Computed values

scheelite-type ReCsO4 by DFT (r2SCAN) => mean atomic volume 21.4 A^3/atom
Mn2BiGdO6 in Pmc2_1 by DFT (r2SCAN) => mean atomic volume 11.8 A^3/atom
Fe2Li3O5 in C2/m by DFT (r2SCAN) => mean atomic volume 8.7 A^3/atom
Li2AgBiO4 in P2/m by DFT (r2SCAN) => mean atomic volume 13.2 A^3/atom
ReCsCl4 in I4/mcm by r²SCAN+rVV10 => mean atomic volume 32.8 A^3/atom
NbNI in P4/nmm by r²SCAN+rVV10 => mean atomic volume 20.2 A^3/atom
TiNaKO3 in C2/c by DFT (r2SCAN) => mean atomic volume 14.2 A^3/atom
Ac2NCl3 in Ibam by r²SCAN+rVV10 => mean atomic volume 26.4 A^3/atom
Cs2CdSn in Cmcm by DFT (r2SCAN) => mean atomic volume 46.8 A^3/atom
KBS2O8 in I-4 by DFT (r2SCAN) => mean atomic volume 13.0 A^3/atom
MoP2O7 in P-1 by r²SCAN+U => mean atomic volume 13.7 A^3/atom; vs expt.: MoP2O7 (Pa-3): volume 12.53 Å³/atom (diffraction)
Nb4MnN5 in R-3m by DFT (r2SCAN) => mean atomic volume 10.5 A^3/atom
Bi2Ge7Te10 in R3m by r²SCAN+rVV10 => mean atomic volume 28.5 A^3/atom
GaLa2CsO5 in I4/mcm by hybrid DFT (HSE06) => mean atomic volume 15.8 A^3/atom
NbOI2 in C2 by DFT (PBE) => mean atomic volume 31.7 A^3/atom
VCr2Se4 in P2/m by DFT (r2SCAN) => mean atomic volume 19.6 A^3/atom